Computed values

When CoLiO2 (R-3m) is measured, the highest zone-centre phonon is 594 cm⁻¹ (powder, Raman mapping). Calculations on O3-CoLiO2 with r2SCAN+rVV10 (remark: without LO-TO splitting) yield an ω_max(Γ) of 613 1/cm.
With rVV10, we obtain for monoclinic W2LuKO8 (remark: without LO-TO splitting) an ω_max(Γ) of 893 1/cm.
In experiments on CuO (C2/c), the highest zone-centre phonon is 633.5 cm⁻¹ (monoclinic tenorite, powder, in situ Raman). Calculations on monoclinic CuO in C2/c with MS2 (remark: without LO-TO splitting) yield an ω_max(Γ) of 633 1/cm.
Experimentally, TlI (Pm-3m) has a zone-centre TO phonon of 52 cm⁻¹ (CsCl type). Calculations on CsCl-type TlI with PET-OMat, harmonic, on a structure that the potential relaxed and DFT didn't (remark: too near zero to be told from an imaginary frequency; without LO-TO splitting) yield an ω_max(Γ) of 5 1/cm.
Experimentally, PbCs4Br6 (R-3c) has a highest zone-centre phonon of 126 cm⁻¹ (film, Raman spectroscopy). With HSE06+D3, we obtain for rhombohedral PbCs4Br6 (remark: without LO-TO splitting) an ω_max(Γ) of 128 1/cm.
Measurements on Hf2La2O7 (Fd-3m) find a highest zone-centre phonon of 755 cm⁻¹ (pyrochlore, powder, highest Raman-active mode, F2g, Raman spectroscopy). With MS2, we obtain for Hf2La2O7 pyrochlore (remark: without LO-TO splitting) an ω_max(Γ) of 764 1/cm.
With r2SCANh, we obtain for 1T-ZrSe2 in P-3m1 (remark: without LO-TO splitting) an ω_max(Γ) of 254 1/cm.
In experiments on GaSb (F-43m), the highest zone-centre phonon is 225.6 cm⁻¹ (zinc blende, Raman scattering). With HSEsol, we obtain for GaSb (remark: without LO-TO splitting) an ω_max(Γ) of 232 1/cm.